Calculated properties

compound & space group & functional & mean atomic volume [Å^3/atom] & measured \\
\hline
ZrBr2 (zirconium dibromide) & P-1 & r2SCAN+rVV10 & 27.5 & - \\
CsMo3Te6 & P2_1/m & r2SCAN+rVV10 & 32.6 & - \\
KLi2NbO4 & Ama2 & r2SCAN & 14.1 & - \\
NiReSbO6 & P4_2nm & r2SCAN & 10.9 & - \\
Zr5Pb3C & P63/mcm & PBE & 21.2 & - \\
KAlTe2 & C2/c & HSEsol & 35.0 & - \\
zinc blende cadmium selenide & F-43m & r2SCAN & 28.9 & CdSe (P63mc): volume 28.05 Å³/atom (diffraction) \\
Na5InS4 & Pmmn & r2SCAN & 25.6 & - \\
Tl3PrTe4 & R-3m & r2SCAN & 35.3 & - \\
CaZnIn & P6_3/mmc & r2SCAN & 23.7 & - \\
EuBe2(BO3)2 & P-1 & r2SCAN & 10.3 & - \\
CoTiTe2 & Cmce & r2SCAN+rVV10 & 22.6 & - \\
CuPtO3 & Cmmm & PBE & 11.7 & - \\
GeTe (germanium telluride) & P6_3/mmc & r2SCAN+D4 & 26.9 & GeTe (Fm-3m): volume 27.27 Å³/atom (diffraction) \\
Mn4Al5Cr3O16 & Pm & r2SCAN+U & 10.2 & - \\
NiMn2F6 & C2/c & r2SCAN+U & 11.7 & - \\
LiLu2NbO6 & Pmn2_1 & HSE06 & 12.8 & - \\
UPS & I4mm & r2SCAN & 20.4 & UPS (P4/nmm): volume 19.34 Å³/atom (diffraction) \\
antiperovskite Sr3BiN & - & HSE06 & 28.4 & - \\
ScOs2Ga5 & I4/mmm & r2SCAN & 15.9 & - \\
Cs2PaTaTe6 & Fm-3m & r2SCAN+rVV10 & 37.1 & - \\
vacancy-ordered double perovskite cesium hexachloroplatinate & - & r2SCAN+rVV10 & 28.9 & volume 29.35 Å³/atom (diffraction) \\
Co3Pt2O6(OH)4 & P-1 & r2SCAN & 9.4 & - \\
Mg5ZnAs4 & P3m1 & r2SCAN+rVV10 & 20.4 & - \\
CaIn2Bi2 & P6_3/mmc & PBE & 35.5 & - \\
CsVBr3 & Pm-3m & r2SCAN+rVV10 & 29.9 & CsVBr3 (P63/mmc): volume 31.36 Å³/atom (diffraction) \\
RbTlSe2 & I-4m2 & r2SCAN+rVV10 & 31.5 & - \\
TiFe6Co3 & Cmmm & PBE & 11.8 & - \\
AlHSe & P2_1/m & r2SCAN+rVV10 & 17.3 & - \\
BaMg4GeAs2 & P4/mmm & r2SCAN & 24.4 & - \\
U3SiB4 & Pmmm & r2SCAN & 12.9 & - \\
monoclinic BiSbO4 & C2/c & PBE & 13.8 & volume 12.86 Å³/atom (293 K, diffraction) \\